Compound, Space group, System, Functional, Remark, Result, experiment
LaBi2As, C2/m, -, r2SCAN, -, volume 28.5 Å³/atom, -
Bi₃SbSe₂Te₄, "R3m, no. 160", +0.75% uniaxial strain along [1-100], rVV10, -, volume 33.5 Å³/atom, -
La2CoAg3Si4, C222, -, PBEsol+DMFT, not the ground state, largest lasting moment of a d shell in the paramagnet 0.907 μB; largest instantaneous moment of a d shell 1.565 μB; mass enhancement of the quasiparticles 2.402, -
In₄AlAs₅, "Imm2, no. 44", -, r2SCAN, -, volume 27.2 Å³/atom, -
VSi₂, "Fddd, no. 70", -, r2SCAN, without LO-TO splitting, top optical phonon 482 cm-1, -
Cd₂HgSeTe₂, "Imm2, no. 44", -, r2SCAN, -, lowest optical phonon at the zone centre (negative if imaginary) 20.84 cm⁻¹, -
PdPtSe₂, "Pmmm, no. 47", -, HSE06, doubtful: it includes the strain energy of another functional's geometry, energy of formation -0.52 eV/atom, -
InSnSb, "F-43m, no. 216", -, HSE06, doubtful, density of states within about 0.4 eV of the Fermi level 0.429 states/eV per atom, -
Be₂SnGeAs₄, "I-4, no. 82", -1% biaxial strain in the (001) plane, PBEsol, without LO-TO splitting, top optical phonon 567 cm-1, -
Li₂BaTe₂, "P-3m1, no. 164", -, r2SCAN, -, energy of formation -1.56 eV/atom, -
As₂Se₃, "P-3m1, no. 164", -, rev-vdW-DF2, -, volume 24.1 Å³/atom, As2Se3 (P21/c): volume 25.62 Å³/atom (diffraction)
Al₂B, "P-3m1, no. 164", -, LDA, -, volume 12.4 Å³/atom, -